First-principles data

With DFT-r2SCAN, we obtain for AsBiCs3Na2Rb in #156 a mean atomic volume of 43.3 Å³ per atom.
Calculations on Ta8V in I4/mmm with PET-OMat-S (machine-learned potential) yield a mean atomic volume of 17.8 Å³ per atom.
With vdW-DF2, we obtain for Mg7Sn in #187 a mean atomic volume of 23.5 Å³ per atom.
With MACE-MPA-0 (machine-learned potential), we obtain for Ta11Cr in Cmmm (+0.8% biaxial strain in the (001) plane) a mean atomic volume of 17.7 Å³ per atom.
With DFT-r2SCAN, we obtain for Zr4MoN4 in I4/m (+0.75% biaxial strain in the (001) plane) a mean atomic volume of 12.9 Å³ per atom.
Calculations on Co3GeSi in #63 (-2.4% (001) biaxial strain) with DFT-PBEsol yield a mean atomic volume of 11.4 Å³ per atom.
Measurements on C6HF5O (Cc) find a volume of 12.02 Å³/atom (292 K, diffraction). With r2SCAN+D3(BJ), we obtain for C6HF5O in Cc a mean atomic volume of 11.0 Å³ per atom.
With PET-OMat-S (machine-learned potential), we obtain for CdPb5S8Sn2 in #8 a mean atomic volume of 25.9 Å³ per atom.
Calculations on Cu8Ga in I4/mmm with DFT-PBEsol yield a mean atomic volume of 11.6 Å³ per atom.
With DFT-PBEsol, we obtain for Hf4MoSi3C8 in P3m1 a mean atomic volume of 13.2 Å³ per atom.
Calculations on Nb5W4 in #139 with MACE-MPA-0 (machine-learned potential) yield a mean atomic volume of 17.2 Å³ per atom.
With DFT-PBEsol, we obtain for Ta8Hg in I4/mmm (+1.6% uniaxial strain along [110]) a mean atomic volume of 18.0 Å³ per atom.
Calculations on Mo3Se4Te2 in #187 with rev-vdW-DF2 yield a mean atomic volume of 22.7 Å³ per atom.
Calculations on Ti5Ir in P4/mmm with r2SCAN+D3(BJ)-ATM yield a mean atomic volume of 16.2 Å³ per atom.
With EAM (force field), we obtain for CoPt12Pd3 in P4/mmm a mean atomic volume of 14.7 Å³ per atom.
When TiIr (P4/mmm) is measured, the volume is 15.21 Å³/atom (diffraction). Calculations on TiIr in P4/mmm with SevenNet-l3i5 (machine-learned potential) yield a mean atomic volume of 15.1 Å³ per atom.
With DFT-PBEsol, we obtain for Br2Cl4Cs2Te in #139 a mean atomic volume of 33.1 Å³ per atom.
Calculations on As3Ga4InP2 in #44 (-3% (001) biaxial strain) with DFT-PBEsol yield a mean atomic volume of 21.9 Å³ per atom.
With DFT-r2SCAN, we obtain for AgCuHgPbS4 in I-4 a mean atomic volume of 23.8 Å³ per atom.
Calculations on Al4CoFe3 in #123 (P = 4 GPa) with DFT-PBEsol yield a mean atomic volume of 11.2 Å³ per atom.
Calculations on PbSi2Ge3 in F222 with DFT-r2SCAN yield a mean atomic volume of 24.3 Å³ per atom.
With optB88-vdW, we obtain for S4SiSr2 in #11 a mean atomic volume of 24.6 Å³ per atom.
Calculations on Co2FeTi2 in #71 (uniaxial strain ∥ [001]: -2%) with DFT-PBEsol yield a mean atomic volume of 12.6 Å³ per atom.
With PET-OMat-S (machine-learned potential), we obtain for CoNi8Pt2 in #12 a mean atomic volume of 11.8 Å³ per atom.